Computed values

SnSi4C5 (space group P3m1), +1.5% biaxial strain in the (0001) plane, other dimensions held; HSE06@PBE; calculated smallest direct gap: 3.459 eV
MgZnO2 (space group P-4m2); rSCAN; calculated smallest direct gap: 2.328 eV; vs experiment: MgZnO2 (alloy, P63mc): band gap = 4.5 eV (film)
monoclinic TiHfGe2O8 (space group Cm, monoclinic); AM05; calculated smallest direct gap: 2.762 eV
cubic ZrCaO3 (space group Pm-3m, cubic); GW (G0W0 from PBEsol); calculated smallest direct gap: 5.454 eV
cubic CaS (space group F-43m, cubic); GGA-PBE; calculated smallest direct gap: 3.791 eV; vs experiment: CaS (Fm-3m): smallest direct gap = 5.34 eV
GaS, two-dimensional crystal, lattice parameters set to GaSe values; HSE06@PBE; calculated smallest direct gap: 2.546 eV
monoclinic Zn2CdO3 (space group Cm, monoclinic), +2% [010] uniaxial strain; mBJ; calculated smallest direct gap: 1.948 eV
monoclinic Ga3AlO6 (space group Cm, monoclinic), +2% [001] uniaxial strain; HSE06@PBE; calculated smallest direct gap: 4.163 eV; vs experiment: Al0.5Ga1.5O3 (alloy, monoclinic beta, C2/m): band gap = 5.15 eV (film, XPS energy loss onset)
chalcopyrite AlCuTe2; HSE; calculated smallest direct gap: 1.789 eV; vs experiment: band gap = 2.06 eV
trigonal ZrHfSe4 (space group P-3m1, trigonal), under biaxial strain of +2% in the (0001) plane; r²SCAN; calculated smallest direct gap: 1.112 eV
cubic OsCa2H6 (space group Fm-3m, cubic); HSE; calculated smallest direct gap: 4.073 eV
SnS2, sheet, -0.8% uniaxial strain along a shortest lattice vector; GGA-PBE; calculated smallest direct gap: 1.802 eV